First-principles data

C15 TaCr2, uniaxially strained by -1% along [111] by DFT (PBEsol) (remark: without LO-TO splitting) → ω_max(Γ) 424 cm⁻¹
WZrS2Se2 (#156) by r2SCAN+rVV10 (remark: without LO-TO splitting) → ω_max(Γ) 390 cm⁻¹
CsLiSO4 (caesium lithium sulphate) (#216) by DFT (PBEsol) (remark: without LO-TO splitting) → ω_max(Γ) 1105 cm⁻¹
WHfO4 (Imm2), on the lattice of WTiO4 by DFT (r2SCAN) (remark: without LO-TO splitting) → ω_max(Γ) 993 cm⁻¹
CdCaTe2 (#123) by HISS (remark: without LO-TO splitting) → ω_max(Γ) 190 cm⁻¹
MoO2I2 (#15), at 2 GPa by r2SCAN+rVV10 (remark: without LO-TO splitting) → ω_max(Γ) 831 cm⁻¹
IrCu8 (#139), uniaxially strained by +0.75% along [110] by DFT (r2SCAN) (remark: without LO-TO splitting) → ω_max(Γ) 241 cm⁻¹
In5N2P2As (R3m), +1.6% biaxial strain in the (0001) plane by PET-MAD-S 1.6 (machine-learned potential) (remark: without LO-TO splitting) → ω_max(Γ) 538 cm⁻¹
PbCd2Se3 (#44) by DFT (r2SCAN) (remark: without LO-TO splitting) → ω_max(Γ) 178 cm⁻¹
WP2 (tungsten diphosphide) (#12), uniaxially strained by -3% along [100] by PET-MAD-S 1.6 (machine-learned potential) (remark: without LO-TO splitting) → ω_max(Γ) 468 cm⁻¹; vs measured: unstrained WP2 (C2/m): highest zone-centre phonon = 508 cm⁻¹ (single crystal, Raman scattering)
Sr2InSi (Amm2) by PET-OMAD-S (machine-learned potential) (remark: without LO-TO splitting) → ω_max(Γ) 241 cm⁻¹
BaSrAg4Ge2Si2 (#38), +4.5% isotropic strain within the (001) plane by SevenNet-l3i5 (machine-learned potential) (remark: without LO-TO splitting) → ω_max(Γ) 323 cm⁻¹